We ran rVV10 on LaFe4Sb12 (space group Im-3) and found that its mean atomic volume is 23.6 Å3/atom.

When rhombohedral PdCrO2 (space group R-3m) is calculated with MS2, the mean atomic volume is 11.1 Å3/atom.

Experimentally, Y2C (R-3m) has a volume of 22.71 Å³/atom (diffraction). When anti-CdCl2-type Y2C is calculated with HSE06+D3, the mean atomic volume is 22.0 Å3/atom.

Experiment gives URu2Si2 (I4/mmm) a volume of 16.37 Å³/atom (diffraction). When tetragonal URu2Si2 (space group I4/mmm) is calculated with MS2, the mean atomic volume is 16.1 Å3/atom.

Experimentally, TiOs (Pm-3m) has a volume of 14.61 Å³/atom (diffraction). We ran rVV10 on CsCl-type TiOs and found that its mean atomic volume is 15.1 Å3/atom.

As measured, CaBi2 (Cmcm) has a volume of 30.82 Å³/atom (diffraction). When CaBi2 (space group Cmcm) is calculated with vdW-DF2, the mean atomic volume is 34.6 Å3/atom.

Experiment gives Ba5Nb4O15 (P-3m1) a volume of 14.28 Å³/atom (298 K, diffraction). When hexagonal perovskite Ba5Nb4O15 is calculated with DFT-r2SCAN, the mean atomic volume is 14.4 Å3/atom.

As measured, CaBr2 (Pnnm) has a volume of 32.74 Å³/atom (diffraction). When orthorhombic CaBr2 is calculated with DFT-HSE06, the mean atomic volume is 33.7 Å3/atom.

Experimentally, CsTmCdTe3 (Cmcm) has a volume of 36.54 Å³/atom (293 K, diffraction). When orthorhombic CsTmCdTe3 (space group Cmcm) is calculated with BEEF-vdW, the mean atomic volume is 39.3 Å3/atom.

In experiments on K2AgVS4 (Fddd), the volume is 26.18 Å³/atom (diffraction). When K2AgVS4 (space group Fddd) is calculated with PBE0, the mean atomic volume is 27.0 Å3/atom.

We ran vdW-DF3-opt2 on cubic Fe3Al (space group Fm-3m) and found that its mean atomic volume is 11.5 Å3/atom.

When TiNiSn (F-43m) is measured, the volume is 17.47 Å³/atom (diffraction). When half-Heusler TiNiSn is calculated with r2SCAN+rVV10, the mean atomic volume is 17.0 Å3/atom.

Experimentally, NaClO3 (P213) has a volume of 14.12 Å³/atom (diffraction). When cubic NaClO3 is calculated with rVV10, the mean atomic volume is 14.0 Å3/atom.

Experiment gives Cu2CdSiS4 (Pmn21) a volume of 19.24 Å³/atom (diffraction). When wurtzite-stannite Cu2CdSiS4 is calculated with DFT (LDA), the mean atomic volume is 18.1 Å3/atom.

In experiments on TaCl5 (C2/m), the volume is 26.38 Å³/atom (193 K, diffraction). We ran vdW-DF-cx on monoclinic TaCl5 (space group C2/m) and found that its mean atomic volume is 27.6 Å3/atom.

Measurements on Li2CO3 (C2/c) find a volume of 9.74 Å³/atom (diffraction). When zabuyelite (Li2CO3) is calculated with revPBE, the mean atomic volume is 10.7 Å3/atom.